We ran r2SCAN+U on triclinic sodium manganese oxide Na<sub>4</sub>MnO<sub>4</sub> (#2) and found that its volume per atom is 13 Å³/atom.

When triclinic sodium lithium tungsten oxide Na<sub>3</sub>LiWO<sub>5</sub> (#2) is calculated with r2SCAN, the volume per atom is 11 Å³/atom.

When triclinic strontium magnesium zinc oxide SrMg<sub>7</sub>Zn<sub>24</sub>O<sub>32</sub> (#1) is calculated with r2SCANh, the volume per atom is 12 Å³/atom.

We ran r2SCAN on orthorhombic La-Pd-Zn compound La<sub>3</sub>Pd<sub>4</sub>Zn<sub>4</sub> (#71) and found that its volume per atom is 20 Å³/atom.

We ran r2SCAN on monoclinic Sr<sub>3</sub>La(CN<sub>2</sub>)<sub>2</sub>F<sub>5</sub> (#8) and found that its volume per atom is 14 Å³/atom.

We ran r2SCAN on η-carbide-type Mo<sub>3</sub>Co<sub>3</sub>N and found that its volume per atom is 12 Å³/atom.

We ran HSEsol on Cs16Ag7Nd8NiBr48 (I4/mmm) and found that its volume per atom is 36 Å³/atom.

We ran LDA on monoclinic strontium gallium arsenide Sr<sub>3</sub>Ga<sub>2</sub>As<sub>4</sub> (#15) and found that its volume per atom is 25 Å³/atom.

When Ho3ScO6 (Ia-3) (no spin) is calculated with r2SCAN, the volume per atom is 14 Å³/atom.

When hexagonal Sr-Pt-In compound Sr<sub>2</sub>Pt<sub>7</sub>In<sub>12</sub> (#174) is calculated with r2SCAN, the volume per atom is 22 Å³/atom.

We ran r2SCAN on SrHf5N7 (Cmcm) and found that its volume per atom is 13 Å³/atom.

We ran r2SCAN on Hf3Sn2 (P4/mbm) and found that its volume per atom is 22 Å³/atom.

Measurements on KCuTe (P63/mmc) find a volume of 28.57 Å³/atom (diffraction). We ran r2SCAN+rVV10 on hexagonal potassium copper telluride KCuTe (#194) and found that its volume per atom is 28 Å³/atom.

When monoclinic Zr<sub>8</sub>C<sub>4</sub>O<sub>3</sub> (#12) is calculated with PBEsol, the volume per atom is 13 Å³/atom.

We ran optB86b-vdW on rhombohedral gadolinium carbide Gd<sub>2</sub>C (#166) and found that its volume per atom is 23 Å³/atom.

As measured, Cr2UO6 (P-31m) has a volume of 11.07 Å³/atom (diffraction). When trigonal chromium uranium oxide Cr<sub>2</sub>UO<sub>6</sub> (#162) is calculated with r2SCAN+U, the volume per atom is 11 Å³/atom.